Computed values

rock-salt TiN in Fm-3m (-0.75% biaxial strain in the (001) plane) was studied in PET-OMat-S (machine-learned potential), where its atomic volume equals 9.5 Å3/atom. In experiments on unstrained TiN (Fm-3m), the volume is 9.49 Å³/atom (diffraction).

Hg$_3$SeTe$_2$ in Imm2, no. 44 was studied in r2SCAN, where its atomic volume equals 33.5 Å3/atom.

Zn$_2$GeSiN$_4$ in P2$_1$, no. 4 ((001) biaxial strain, ε = +3%) was studied in PBEsol, where its atomic volume equals 11.2 Å3/atom.

ordered NiGe$_{0.25}$Si$_{0.75}$ in R3, no. 146 was studied in PET-OMat-S (machine-learned potential), where its atomic volume equals 11.9 Å3/atom.

VAsO$_4$F in C2/c, no. 15 was studied in PBE+U, where its atomic volume equals 13.2 Å3/atom.

Si3GeO8 in R-3 (+3% biaxial strain in the (0001) plane) was studied in CHGNet 0.3.0 (machine-learned potential), where its atomic volume equals 8.1 Å3/atom.

Ti$_2$PbBaO$_6$ in P4/mmm, no. 123 (at 15 GPa) was studied in PBEsol, where its atomic volume equals 11.5 Å3/atom.

Within r²SCAN+D3(BJ), AlB$_6$N$_7$ in Fmm2, no. 42 (at 4 GPa) is found to have an atomic volume of 8.7 Å3/atom.

Within SevenNet-l3i5 (machine-learned potential), CrTiC$_2$ in R$\bar{3}$m, no. 166 ((11$\bar{2}$0) biaxial strain, ε = -0.8%) is found to have an atomic volume of 9.2 Å3/atom.

Within SevenNet-l3i5 (machine-learned potential), Hf$_2$ZrBa$_3$O$_9$ in P4/mmm, no. 123 is found to have an atomic volume of 15.0 Å3/atom.

Within EAM (force field), PdAgCu2 in P4/mmm (-1.5% biaxial strain in the (001) plane) is found to have an atomic volume of 14.1 Å3/atom.

RuOS in Cmmm, no. 65 was studied in PBEsol, where its atomic volume equals 13.4 Å3/atom.

AlGa$_3$P$_3$As in Amm2, no. 38 was studied in MACE-MPA-0 (machine-learned potential), where its atomic volume equals 21.5 Å3/atom.

Within PBEsol, ordered Cd$_{0.5}$Hg$_{0.5}$S in Cm, no. 8 is found to have an atomic volume of 25.0 Å3/atom.

rocksalt silver chloride in Fm$\bar{3}$m, no. 225 was studied in rSCAN, where its atomic volume equals 21.2 Å3/atom. Experiment gives it a volume of 21.33 Å³/atom (diffraction).

In$_2$Ir in Fddd, no. 70 ((010) biaxial strain, ε = +0.8%) was studied in SevenNet-0 (machine-learned potential), where its atomic volume equals 20.7 Å3/atom.

AlAg in P$\bar{6}$m2, no. 187 ((0001) biaxial strain, ε = +1%) was studied in EAM (force field) (remark: doubtful: it relaxed to a cell whose proportions differ from the given one's by over 8%), where its atomic volume equals 17.1 Å3/atom. In experiments on unstrained AlAg (R-3m), the volume is 17.18 Å³/atom (diffraction).

Within PBEsol, GaInSc$_4$N$_6$ in Cm, no. 8 is found to have an atomic volume of 11.2 Å3/atom.

CuCo in P$\bar{6}$m2, no. 187 was studied in LDA, where its atomic volume equals 10.7 Å3/atom.

alpha-cristobalite silica in P4$_1$2$_1$2, no. 92 was studied in PBEsol+D3, where its atomic volume equals 12.2 Å3/atom. Experiment gives SiO2 (P41212) a volume of 14.27 Å³/atom (296 K, diffraction).

Ni4Bi3Sb in P-6m2 (-1.5% uniaxial strain along [1-100]) was studied in PET-MAD-S 1.6 (machine-learned potential), where its atomic volume equals 18.7 Å3/atom.

TaWMo4P6 in Pmm2 ((010) plane strained biaxially by +0.8%) was studied in PET-MAD-S 1.6 (machine-learned potential), where its atomic volume equals 14.8 Å3/atom.

Within SevenNet-0 (machine-learned potential), NbTaO$_5$ in I4mm, no. 107 is found to have an atomic volume of 19.5 Å3/atom.

NbScSi$_2$ in Pmc2$_1$, no. 26 ((001) biaxial strain, ε = -1%) was studied in PBE, where its atomic volume equals 16.2 Å3/atom.

Within PBE, magnesium orthosilicate in I4/mmm, no. 139 is found to have an atomic volume of 9.4 Å3/atom. In the lab, Mg2SiO4 (Pnma) shows a volume of 10.34 Å³/atom (diffraction).

Within Tersoff (force field), Ge$_5$Si$_9$ in R3m, no. 160 ((10$\bar{1}$0) biaxial strain, ε = -1%) is found to have an atomic volume of 20.6 Å3/atom.

Within PBEsol, Fe$_2$BiLaO$_6$ in R32, no. 155 (at 7.5 GPa) is found to have an atomic volume of 10.8 Å3/atom.

GeSi$_5$C$_5$Sn in P3m1, no. 156 ((0001) biaxial strain, ε = +1.2%) was studied in rev-vdW-DF2, where its atomic volume equals 13.3 Å3/atom.

hexagonal-diamond germanium ((10$\bar{1}$0) biaxial strain, ε = -0.8%) was studied in LDA, where its atomic volume equals 22.5 Å3/atom. Experiment gives unstrained Ge (Fd-3m) a volume of 22.63 Å³/atom (diffraction).

Within PBEsol, NbTaLi$_2$O$_6$ in P4/m, no. 83 (at 8 GPa) is found to have an atomic volume of 10.8 Å3/atom.

zirconium germanate in I$\bar{4}$m2, no. 119 ((110) biaxial strain, ε = -1.5%) was studied in SevenNet-0 (machine-learned potential), where its atomic volume equals 12.9 Å3/atom. Experiment gives unstrained ZrGeO4 (I41/a) a volume of 10.41 Å³/atom (diffraction).

marcasite FeTe2 in Pnnm was studied in PBE, where its atomic volume equals 21.3 Å3/atom. Experimentally, it has a volume of 21.44 Å³/atom (diffraction).